Computed values

r²SCAN predicts that rhombohedral Ni$_{3}$C has a second-highest principal plasma energy divided by the highest of 0.82, a flat-surface absorptance averaged over the solar spectrum of 43 %, a daylight transmittance at a film thickness of 10 nm of 30 %, a LSPR quality factor −ε′/ε″ (λ = 633 nm) of 0.18, a reflectance R at λ = 633 nm of 54 % and a reflectance difference between polarizations at 633 nm of 11 points. HSE predicts that ordered Mg$_{0.2}$Zn$_{0.8}$Te [No. 156] has a calculated min. direct gap of 2.23 eV. r²SCAN gives YSbTe [No. 62] (carriers: electrons, per-atom: 0.1) (remark: the doped crystal may be unstable) a r2SCAN superconducting transition temperature at a doping of 0.1 electrons per atom of 9.4 K, an anisotropic T$_{c}$ at a doping of 0.1 electrons per atom (r2SCAN) of 9.8 K, an EPC constant λ at an n-type doping level of 0.1 electrons/atom (r2SCAN) of 1.16 and an Allen-Dynes logarithmic average frequency ω$_{ln}$ for n-type doping of 0.1 carriers per atom, calculated with r2SCAN of 8.8 meV. r2SCAN+rVV10 gives InSbTe$_{3}$ [No. 160] an E$_{form}$ of -0.2 eV/atom. r2SCAN+rVV10 predicts that HoTe [No. 221] has a V/N of 26 Å³ per atom. Measurements on HoTe (Fm-3m) find a volume of 28.23 Å³/atom (diffraction). r²SCAN gives the TaAlB(010) surface [No. 63] an E$_{vac}$ − E$_{F}$ of 3.1 eV. r²SCAN predicts that MnCo$_{7}$ [No. 139] has an E$_{form}$ of -0.1 eV/atom. r2SCAN+U predicts that CuNbO3 [C2/m] has a compression modulus of 54 GPa. r²SCAN gives SnAs4O12 [Pbcn] a compression modulus of 15 GPa. r2SCAN, of the electrons alone, at long wavelengths gives ternary skutterudite Ge$_{3}$Ir$_{2}$S$_{3}$ [No. 148] a n$_{max}$ − n$_{min}$ of 0.023 and an optical refractive index of 3.463. r²SCAN gives Mn6Sn2CN [P4/mmm] a calculated band-gap energy of 0.0 eV. r²SCAN gives the (13-1) surface of Ti2GaSi3 [C2] a surface formation energy of 1.6 J/m^2. r2SCANh predicts that α-BeSO$_{4}$ has a V/N of 12 Å³ per atom. In experiments on it, the volume is 11.59 Å³/atom (diffraction). the Bethe-Salpeter equation for an X-ray absorption spectrum (on r2SCAN's bands) gives AgAlSeS [No. 24] a S K-edge XANES first-peak cross section (BSE) of 0.28 Mb. r2SCAN+rVV10 predicts that tetragonal PbTeO$_{3}$ has an E$_{form}$ of -1.3 eV/atom. r²SCAN predicts that Gd$_{5}$Ru$_{2}$O$_{12}$ [No. 12] has a magnetic moment of 0.0 μB/atom.